C14 YOs₂; DFT-PBE; cell length a: 5.318 Å; length of lattice vector c: 8.874 Å; vs measured: a = 5.307, c = 8.786 Å (MgZn2 type (C14))
Li2In2GeS6 [Cc]; optB86b-vdW; cell length a: 12.222 Å; cell parameter along the b axis: 7.087 Å; length of lattice vector c: 12.194 Å; ∠(a, c): 110.38 degrees; vs measured: a = 12.165, b = 7.084, c = 12.131 Å (single crystal, 296 K, single-crystal diffraction, on the paper's own axes)
rutile CrO2 [P42/mnm]; vdW-DF3-opt2; cell length a: 4.412 Å; length of lattice vector c: 2.906 Å; vs measured: a = 4.41 Å
YCd₄O(BO₃)₃ [Cm]; DFT-PBE; cell length a: 8.011 Å; cell parameter along the b axis: 15.924 Å; ∠(a, c): 100.21 degrees
PrNi [Cmcm]; r2SCAN0; cell length a: 3.748 Å; cell parameter along the b axis: 10.788 Å; length of lattice vector c: 4.393 Å; vs measured: a = 3.831, b = 10.543, c = 4.369 Å (diffraction, on the paper's own axes)
CsCl-type CsAu [Pm3̄m]; DFT (r2SCAN); cell length a: 4.274 Å; vs measured: a = 4.262 Å (diffraction)
GdAgGe [P6̄2m]; DFT (r2SCAN); cell length a: 7.192 Å; length of lattice vector c: 4.240 Å; vs measured: a = 7.165, c = 4.234 Å (diffraction)
hexagonal TiB₂; DFT-PBE; cell length a: 3.032 Å; length of lattice vector c: 3.224 Å; vs measured: a = 3.028, c = 3.228 Å
RbAuCl₄ [C2/c]; DFT-PBEsol; cell length a: 12.276 Å; cell parameter along the b axis: 5.861 Å; length of lattice vector c: 9.922 Å; vs measured: b = 5.902 Å (crystal structure determination, on the paper's own axes)
LaOs2 [P63/mmc]; DFT-PBE; cell length a: 5.379 Å; length of lattice vector c: 9.281 Å; vs measured: a = 5.419, c = 9.083 Å (MgZn2 type (C14))
Ti₂GeC MAX phase [P6₃/mmc]; SCAN; cell length a: 3.073 Å; length of lattice vector c: 12.875 Å; vs measured: a = 3.079 Å (powder)
Ba₂HgS₅ [Pnma]; hybrid DFT (HSE06); cell length a: 12.187 Å; cell parameter along the b axis: 8.759 Å; length of lattice vector c: 8.458 Å; vs measured: a = 12.19, b = 8.677, c = 8.371 Å (293 K, diffraction, on the paper's own axes)
K₂Mn(SO₄)₂·2H₂O [P1̄]; BEEF-vdW; cell length a: 6.744 Å; cell parameter along the b axis: 7.514 Å; length of lattice vector c: 10.870 Å; angle between the b and c axes: 73.57 degrees; ∠(a, c): 73.56 degrees; interaxial angle gamma: 70.87 degrees
LiZnPO₄ [Cc]; r2SCANh; cell length a: 17.208 Å; cell parameter along the b axis: 9.717 Å; length of lattice vector c: 17.056 Å; ∠(a, c): 111.02 degrees
orthorhombic HoFeO₃; r2SCAN+U; cell length a: 5.586 Å; cell parameter along the b axis: 7.601 Å; length of lattice vector c: 5.250 Å; vs measured: a = 5.582, b = 7.585, c = 5.268 Å (orthorhombic perovskite, 7 K, Pnma setting, powder X-ray diffraction, on the paper's own axes)
CsCl-type YAu; PBE0; cell length a: 3.593 Å; vs measured: a = 3.559 Å (diffraction)